Simulation summary

Task: estimate the revTPSS result for tantalum phosphide (TaP) (I4₁md, No. 109) (uniaxially strained by -2.4% along [110]).
Answer: volume 15.3 Å³/atom

Q: What does DFT (r2SCAN) give for Sn₂Si₂CGe₃ (Amm2, No. 38) (uniaxially strained by -1.5% along [001])?
A: The volume is 21.4 Å³/atom.

Q: What does DFT-PBEsol give for TiMo₃Si₂C₆ (P3m1, No. 156)?
A: The volume is 11.8 Å³/atom.

Q: What does vdW-DF-cx give for vacancy-ordered double perovskite rubidium hexachlorotitanate (Fm-3m, No. 225)?
A: The volume is 26.8 Å³/atom.
Experimentally, it has a volume of 27.13 Å³/atom (diffraction).

Q: What does SevenNet-0 (machine-learned potential) give for fergusonite lanthanum niobate (uniaxially strained by +0.8% along [001])?
A: The volume is 14.5 Å³/atom.
Measurements on unstrained LaNbO4 (C2/c) find a volume of 13.85 Å³/atom (diffraction).

Task: estimate the DFT-PBEsol result for RbLiCdTe2 (I-4m2).
Answer: volume 31.2 Å³/atom

Task: estimate the DFT (r2SCAN) result for SrTaO₃ (Imma, No. 74).
Answer: volume 13.1 Å³/atom

Q: What does HSEsol give for IrRhPt10 (I4/mmm) (at 1.5 GPa)?
A: The volume is 14.5 Å³/atom.

Q: What does DFT (r2SCAN) give for Y₂Ru₄Ge₂AsP (Amm2, No. 38)?
A: The volume is 17.0 Å³/atom.

Q: What does DFT-PBEsol give for Cd₄Se₃O (Cm, No. 8)?
A: The volume is 24.6 Å³/atom.

Task: estimate the DFT (r2SCAN) result for Zn₄Al₃GaP₄O₄ (P1, No. 1).
Answer: volume 15.6 Å³/atom

Task: estimate the DFT-PBEsol result for FeCu2Ga4 (I4/mmm).
Answer: volume 13.7 Å³/atom

Task: estimate the hybrid DFT (HSE06) result for KGaGe (P6₃/mmc, No. 194).
Answer: volume 28.6 Å³/atom

Task: estimate the MACE-MPA-0 (machine-learned potential) result for rhombohedral nickel carbide (uniaxially strained by -1% along [11-20]).
Answer: volume 9.7 Å³/atom

Q: What does PET-MAD-S 1.6 (machine-learned potential) give for BaCaSb₂N₂ (P-4m2, No. 115)?
A: The volume is 22.1 Å³/atom.

Task: estimate the DFT-PBEsol result for scheelite-type BaWO4 (I41/a).
Answer: volume 16.4 Å³/atom

Task: estimate the MACE-MPA-0 (machine-learned potential) result for CaAg₂TiS₄ (I-4, No. 82).
Answer: volume 25.4 Å³/atom

Q: What does DFT (LDA) give for LuCuO₂ (R-3m, No. 166) (+2% (10-10) biaxial strain)?
A: The volume is 14.3 Å³/atom.

Q: What does DFT-PBEsol give for K₂SeSO₅ (P1, No. 1)?
A: The volume is 18.6 Å³/atom.

Q: What does OFR2 give for HfTa2Nb3N6 (P-6m2)?
A: The volume is 10.7 Å³/atom.

Q: What does DFT (LDA) give for Cr3Si-type Ta₃Pt?
A: The volume is 16.5 Å³/atom.

Q: What does PET-OMat-S (machine-learned potential) give for RbNaMg₂Bi₂ (P4mm, No. 99)?
A: The volume is 35.5 Å³/atom.

Task: estimate the r2SCAN+rVV10 result for manganese tetrathiomolybdate (MnMoS₄) (P2/m, No. 10).
Answer: volume 19.1 Å³/atom

Q: What does DFT-PBEsol give for InGa2AlSb4 (R3m)?
A: The volume is 30.2 Å³/atom.

Task: estimate the PET-OMAD-S (machine-learned potential) result for CsLiZnS₂ (I-4m2, No. 119).
Answer: volume 22.1 Å³/atom

Task: estimate the WC result for TaNbAs₄ (Cm, No. 8) (uniaxially strained by -1.5% along [001]).
Answer: volume 17.6 Å³/atom

Task: estimate the DFT (r2SCAN) result for Ti₃Cu₂ (I4/mmm, No. 139).
Answer: volume 14.7 Å³/atom

Q: What does vdW-DF-cx give for Sc₂HfInC (P4/mmm, No. 123) (uniaxially strained by +1% along [110])?
A: The volume is 18.3 Å³/atom.

Q: What does hybrid DFT (HSE06) give for TaWGeSi₃ (P4mm, No. 99)?
A: The volume is 14.3 Å³/atom.

Q: What does PET-OMat-S (machine-learned potential) give for Cd₃FeCu₂O₆ (C2/m, No. 12)?
A: The volume is 12.2 Å³/atom.

Task: estimate the PET-OMat-S (machine-learned potential) result for Sc2GaAlN4 (P2/m) (+2% uniaxial strain along [100]).
Answer: volume 10.4 Å³/atom

Q: What does DFT (r2SCAN) give for rutile VO2 (P42/mnm)?
A: The volume is 9.7 Å³/atom.
Measurements on it find a volume of 9.77 Å³/atom (diffraction).